Calculated properties

| crystal | symmetry | method | result | observed |
|---|---|---|---|---|
| Co₂Ga₂Ge | P-4c2 | r²SCAN | maximum magnetic moment on an individual atom 0.82 μB; saturation magnetization 0.01 T; unsigned degree of spin polarisation at E_F 53 %; FM stabilisation energy against the most favourable competing order -9 meV per magnetic atom | - |
| Cs₂CoPdF₆ | P4/mmm | r2SCAN+U | ρ_calc 5.68 g/cm³; decomposition energy (negative if stable) 18 meV/atom | - |
| ordered CoMnTe₀.₅Se₁.₅ | P-3m1 | r2SCAN+rVV10 | ρ_calc 6.69 g/cm³; decomposition energy (negative if stable) 138 meV/atom; cohesive energy 3.88 eV atom⁻¹; Fermi-level density of states 0.32 per eV per atom | - |
| Ru₂P (diruthenium phosphide) | Pnma | PBE | volume per atom 13.3 A^3/atom | volume = 13.09 Å³/atom (diffraction) |
| Sr2GaSbO6 | R-3 | r2SCAN, harmonic | lowest zone-centre optical mode frequency calculated with r2SCAN (negative if imaginary) 40 cm^-1; r2SCAN wavenumber of the highest optical mode at Γ excluding the non-analytical term 784 cm^-1; lowest r2SCAN phonon frequency at zone-boundary points q = G/2 (negative if imaginary) 66 cm^-1; r2SCAN most negative phonon frequency (0 if no imaginary modes) 0 cm^-1; ω_max (r2SCAN) 786 cm^-1; mean phonon wavenumber at the r²SCAN level 320 cm^-1 | - |
| Ce₂OsIr₃ | P6₃/mmc | PBE | total magnetic moment per atom 0.00 μB/atom | - |
| Mn5NiRhPd | P4/mmm | r²SCAN | shear elastic modulus 49 GPa; Young's modulus E 130 GPa | - |
| OsReO₄ | C2/m | r²SCAN | ρ_calc 11.39 g/cm³; cohesive energy 5.81 eV atom⁻¹; Fermi-level density of states 0.409 per eV per atom | - |